{"compound": "Ni3Ge2", "space_group": "P63/mcm", "method": "r2SCAN", "average volume per atom [Å³ per atom]": 12.6}
{"compound": "AlAs", "space_group": "P63", "method": "r²SCAN+rVV10", "average volume per atom [Å³ per atom]": 23.1, "measured": "AlAs (F-43m): volume 22.67 Å³/atom (diffraction)"}
{"compound": "ordered Sn₀.₁Ge₀.₉", "space_group": "I4̄, no. 82", "system": "(100) face", "method": "r²SCAN+rVV10", "remark": "may be polar", "surface energy per unit area [J/m²]": 1.25}
{"compound": "Mg₃Pt₃Au₂Be", "space_group": "P6̄2m, no. 189", "method": "r2SCAN", "E_f [eV per atom]": -0.72}
{"compound": "Sr₅NiPd₂Zn₂", "space_group": "Cmc2₁, no. 36", "method": "r2SCAN", "average volume per atom [Å³ per atom]": 28.7}
{"compound": "KPd2GaSe4", "space_group": "P4/nmm", "method": "HSE06", "net spin moment [μ_B/atom]": 0.00}
{"compound": "YGaF6", "space_group": "R-3", "system": "(01-12) surface", "method": "r²SCAN+rVV10", "surface energy per unit area [J/m²]": 0.79}
{"compound": "NaBiNiTeO₆", "space_group": "R3, no. 146", "method": "HSE06", "calculated direct band gap [eV]": 4.00, "crystal density [g/cm3]": 7.07, "E_hull (compound itself excluded from the hull) [meV/atom]": 58}
{"compound": "ZnVOF5", "space_group": "I4mm", "method": "HSE06", "calculated direct band gap [eV]": 4.50}
{"compound": "ordered Ta₀.₇₅Nb₀.₂₅N", "space_group": "P6̄m2, no. 187", "method": "r2SCAN", "E_f [eV per atom]": -1.34}
{"compound": "Ca₂ZnGa", "space_group": "Pmc2₁, no. 26", "method": "r2SCAN", "crystal density [g/cm3]": 3.39, "E_hull (compound itself excluded from the hull) [meV/atom]": 23, "cohesion energy [eV per atom]": 2.50, "electronic density of states at the Fermi level N(EF) [per eV per atom]": 0.64}
{"compound": "NaFeO₂", "space_group": "Pmmn, no. 59", "method": "r²SCAN+U+rVV10", "calculated electronic band gap [eV]": 2.12}
{"compound": "CsTaSe3", "space_group": "Cmc21", "method": "r2SCAN", "average volume per atom [Å³ per atom]": 31.8}
{"compound": "NiPdBe", "space_group": "P4/nmm, no. 129", "method": "r²SCAN+rVV10", "remark": "the magnetic order is undecided", "net spin moment [μ_B/atom]": 0.06}
{"compound": "Ti₈W₃N₁₂", "space_group": "C2/m, no. 12", "method": "r2SCAN", "shear modulus G [GPa]": 185, "elastic modulus (E) [GPa]": 457}
{"compound": "Ti₆RhGa", "space_group": "P4/mmm, no. 123", "method": "r2SCAN", "K0 [GPa]": 132}
{"compound": "AlF3", "space_group": "Pm-3m", "method": "HSE06", "calculated direct band gap [eV]": 10.96, "measured": "AlF3 (R-3c): band gap 11.0 eV (approximate value)"}
{"compound": "AgHgI₂", "space_group": "P1̄, no. 2", "method": "HSE06+D3", "calculated direct band gap [eV]": 2.76, "calculated band-gap energy (incl. SOC) [eV]": 2.33, "crystal density [g/cm3]": 7.23, "E_hull (compound itself excluded from the hull) [meV/atom]": 19}
{"compound": "CaSnN2", "space_group": "I-42d", "method": "r²SCAN+rVV10", "net spin moment [μ_B/atom]": 0.00}
{"compound": "tetragonal ZrO₂", "method": "PBE0", "net spin moment [μ_B/atom]": 0.00}
{"compound": "Ga13As5O32", "space_group": "P-1", "method": "r²SCAN+rVV10", "net spin moment [μ_B/atom]": 0.00}
{"compound": "Sc₄Ir₃Hg₂", "space_group": "R3̄m, no. 166", "method": "r2SCAN", "net spin moment [μ_B/atom]": 0.00}
{"compound": "Ac₂NiPdIn", "space_group": "Amm2, no. 38", "method": "r2SCAN", "average volume per atom [Å³ per atom]": 26.6}
{"compound": "CaO", "system": "treated as non-magnetic", "method": "r2SCAN", "crystal density [g/cm3]": 3.39, "cohesion energy [eV per atom]": 5.68, "measured": "CaO (Fm-3m): density 3.32 g/cm³ (theoretical density); CaO (cubic, Fm-3m): cohesive energy 5.5 eV per atom (atomization enthalpy at 298 K, thermochemical cycle)"}
{"compound": "Mg₁₂Zn₃GeSe₁₆", "space_group": "I4̄3m, no. 217", "system": "(211) face", "method": "r2SCAN", "remark": "may be polar", "surface energy per unit area [J/m²]": 0.63}
{"compound": "calcium ferrite-type MgAl₂O₄", "space_group": "Pnma, no. 62", "method": "r2SCAN", "average volume per atom [Å³ per atom]": 8.6, "measured": "MgAl2O4 (Fd-3m): volume 9.42 Å³/atom (diffraction)"}
{"compound": "ZrAuIn", "space_group": "F4̄3m, no. 216", "system": "neutral vacancy on the In sublattice", "method": "LDA", "change in total cell magnetization due to one vacancy [μB]": 0.00}
{"compound": "Bi₆SeO₁₂", "space_group": "R3̄, no. 148", "method": "G0W0 with spin-orbit coupling", "calculated electronic band gap [eV]": 3.17}
{"compound": "Ba₂ZnN₂", "space_group": "I4/mmm, no. 139", "system": "(101) face", "method": "r2SCAN", "surface energy per unit area [J/m²]": 0.59}
{"compound": "ZrTi₅N₅", "space_group": "P1, no. 1", "method": "r2SCAN", "crystal density [g/cm3]": 5.59, "cohesion energy [eV per atom]": 6.63, "electronic density of states at the Fermi level N(EF) [per eV per atom]": 0.433}
{"compound": "CdBe₄Te₅", "space_group": "P4̄m2, no. 115", "method": "r²SCAN+rVV10", "K0 [GPa]": 56}
{"compound": "ilmenite CdSnO₃", "space_group": "R3̄, no. 148", "method": "the study of doping limits (r²SCAN, against HSE06's band edges)", "p-type pinning energy relative to the VBM [eV]": 1.79, "n-type Fermi-level pinning position below the conduction band edge [eV]": -1.47}